First-principles data

cadmium tungsten selenide (CdWSe4) [P2/c] by GGA-PBEsol → average volume per atom 24.1 Å³ per atom
scandium aluminum gallium arsenide (ScAl6GaAs8) [P3m1] by GGA-PBEsol → average volume per atom 23.5 Å³ per atom
Cd5 S4 Te2 Zn1 [P3m1] by PET-MAD-S 1.6+D3(BJ) (machine-learned potential) → average volume per atom 26.9 Å³ per atom
TaNb3C4 [Pm-3m] by r²SCAN → average volume per atom 11.2 Å³ per atom
zinc-blende HgSe [F-43m] by r²SCAN → average volume per atom 29.7 Å³ per atom; vs experiment: volume = 28.15 Å³/atom (diffraction)
GaB4Sb3P2 [R3m] by PET-OMat-S (machine-learned potential) → average volume per atom 17.9 Å³ per atom
MgRuIrSn [F-43m] by rSCAN → average volume per atom 15.5 Å³ per atom
Cd3Zn2Te5 [Cm], -1.6% biaxial strain in the (100) plane by bond-order (force field) → average volume per atom 30.6 Å³ per atom
I2 Sb1 [C2/m] by HSE06+D3(BJ) → average volume per atom 36.6 Å³ per atom
MnNiSi [P63/mmc], at 1.5 GPa by GGA-PBEsol → average volume per atom 11.0 Å³ per atom
mercury zinc sulfide (Hg3Zn2S5) [R3m] by Stillinger-Weber (force field) → average volume per atom 22.9 Å³ per atom
Br4 K1 O1 Os1 [C2/m] by vdW-DF-cx → average volume per atom 24.7 Å³ per atom
Sr-Zn-Al compound Sr2Zn3Al5 [P-4m2] by GGA-PBEsol → average volume per atom 20.6 Å³ per atom
Ag3 As1 Ca3 P2 [P-6] by MS2 → average volume per atom 20.3 Å³ per atom
niobium vanadium oxide (NbV3O10) [P1] by PET-MAD-S 1.6 (machine-learned potential) → average volume per atom 13.0 Å³ per atom
cesium indium copper arsenide (Cs4InCuAs2) [C2/m] by r²SCAN → average volume per atom 36.7 Å³ per atom
Ta-Cr compound Ta11Cr [Cmmm], under 16 GPa by GGA-PBEsol → average volume per atom 16.1 Å³ per atom
Ag-Cu compound Ag3Cu4 [I4/mmm] by PET-OMat-S (machine-learned potential) → average volume per atom 14.4 Å³ per atom
Mn-Pt compound Mn2Pt [P-3m1], under 20 GPa by BEEF-vdW → average volume per atom 12.9 Å³ per atom
As1 In3 S3 [Cm] by r²SCAN → average volume per atom 28.1 Å³ per atom
Fe-Co-Ni compound FeCo2Ni2 [R3m], +0.75% biaxial strain parallel to (0001) by GGA-PBEsol → average volume per atom 10.6 Å³ per atom
Pt-Cu-Sn compound PtCuSn6 [R-3] by PET-OMAD-S (machine-learned potential) → average volume per atom 23.4 Å³ per atom
Pt-Au compound Pt2Au [Fd-3m] by PET-OMAD-S (machine-learned potential) → average volume per atom 16.6 Å³ per atom
CsCl-type TiRu, uniaxially strained by -1.5% along [111] by r²SCAN → average volume per atom 14.4 Å³ per atom; vs experiment: unstrained TiRu (Pm-3m): volume = 14.42 Å³/atom (diffraction)